InGaSb2 in Pmn21 | r2SCAN+SOC | volume 31.9 Å³/atom
ordered Mg₀.₂₅Cd₀.₂₅Zn₀.₅S in No. 121, -1.5% uniaxial strain along [110] | PET-OMAD-S+D3(BJ) (machine-learned potential) | energy relative to the unstrained cell 1.050 meV/atom | uniaxial stress, positive in tension -1.073 GPa
LaRuCoAs2 in I-4m2, on the lattice of SrRuCoAs2 | PBEsol | density of states within about 0.2 eV of the Fermi level 0.531 states/eV per atom | Drude plasma energy (mean over directions) 3.505 eV | Drude plasma energy (in the basal plane) 3.179 eV | Drude plasma energy (along c) 4.080 eV | resistivity times mean free path, ρλ (mean over directions) 18.10 10⁻¹⁶ Ω m² | resistivity times mean free path, ρλ (in the basal plane) 22.84 10⁻¹⁶ Ω m²
ordered Mg₀.₆Cd₀.₂Hg₀.₂Se₀.₂Te₀.₈ in No. 8 | r2SCAN+D3(BJ) | calculated band gap 1.48 eV
In4N3P in P3m1 | MS1 | density of states within about 0.2 eV of the Fermi level 0.090 states/eV per atom
Y₂Cu₂Sn in No. 65 | PBEsol | bulk modulus 82 GPa
LiTaO₃ in No. 65 | HSE06 | volume 12.8 Å³/atom; vs experimental value: LiTaO3 (R3c): volume = 10.57 Å³/atom (293 K, diffraction)
TaNbTiSnS8 in P-1 | HSE06+D3(BJ) | calculated band gap 0.00 eV
FeRh₃Ga₂ in No. 123 | r2SCAN | calculated band gap 0.00 eV
ZnSnSb2 in I-42d, -3% uniaxial strain along [110], other dimensions held | r2SCAN | energy relative to the unstrained cell 8.419 meV/atom | uniaxial stress, positive in tension -2.927 GPa
NbRh2Al3 in P4/mmm, -1% biaxial strain in the (001) plane | PET-OMat-S (machine-learned potential) | energy relative to the unstrained cell 2.246 meV/atom | mean in-plane stress, positive in tension -2.470 GPa
AgF in No. 194 | TPSS | density of states within about 0.2 eV of the Fermi level 0.359 states/eV per atom | mean Fermi velocity 1.179 10⁵ m/s
ScNiF₆ in No. 148, at 3 GPa | PET-OMat-S (machine-learned potential) | lowest optical phonon at the zone centre (negative if imaginary) 143.8 cm⁻¹
BP in No. 136 | LDA | lowest optical phonon at the zone centre (negative if imaginary) 88.08 cm⁻¹
MgSc₂Se₄ in No. 121, on the lattice of MgAl2Se4 | GAM | static permittivity 8.9
PbSnSe₂ in No. 123 | PBEsol | volume 27.4 Å³/atom
HgGaAlS₃Se in No. 1, -1% biaxial strain in the (010) plane | MVS | calculated band gap 2.77 eV
Ti₆InSn₂ in No. 189 | r2SCAN | volume 19.0 Å³/atom
Hf2N in Pnnm | OFR2 | density of states within about 0.2 eV of the Fermi level 0.416 states/eV per atom
TaV₃Rh₄ in No. 139 | PET-OMat-S (machine-learned potential) | bulk modulus 213 GPa
ScZr₂MgN in No. 123, +1.6% biaxial strain in the (001) plane | PBEsol (remark: without LO-TO splitting) | top optical phonon 544 cm-1
HfNI in No. 129 | LDA+SOC | volume 20.6 Å³/atom
Hf₂TiRu₃Fe₃Sn₃ in No. 44, on the lattice of Hf2TiRu3Fe3Ge3 | r2SCAN | lowest optical phonon at the zone centre (negative if imaginary) 131.4 cm⁻¹
HfTaTi2N2 in Pm | PBEsol | volume 13.0 Å³/atom
Ti₂Ta₂C₃ in No. 12 | PBEsol | lowest optical phonon at the zone centre (negative if imaginary) 146.8 cm⁻¹
ordered Ga₀.₂₅Al₀.₇₅N in No. 215, -0.75% biaxial strain in the (001) plane | RS-DDH | calculated smallest direct gap 5.003 eV; vs experimental value: Ga0.25Al0.75N (alloy, wurtzite, P63mc): band gap = 5.25 eV (film, 300 K, deep-UV photoluminescence)
HgBe₃S₂Se₂ in No. 25 | HSE06 | calculated band gap 2.41 eV
ordered In₀.₂Ga₀.₈P₀.₆As₀.₄ in No. 160, at 1.5 GPa | DD-RSH-CAM+SOC | calculated band gap 1.65 eV
ordered GaTe₀.₂₅Se₀.₂₅S₀.₅ in No. 8 | HSE06+D3(BJ) | calculated smallest direct gap 1.687 eV
Al4Sb3As in R-3m, at 6 GPa | HSE06 | calculated band gap 0.00 eV
beta-MoGe2 in I4/mmm | WC | density of states within about 0.2 eV of the Fermi level 0.234 states/eV per atom | mean Fermi velocity 3.890 10⁵ m/s
BeZn7S5Se3 in P3m1 | PBEsol | elastic constant C13 43.46 GPa | elastic constant C33 143.2 GPa | elastic constant C44 29.25 GPa | Poisson's ratio (Hill average) 0.302 | longitudinal speed of sound in a polycrystal 5.138 km/s | transverse speed of sound in a polycrystal 2.738 km/s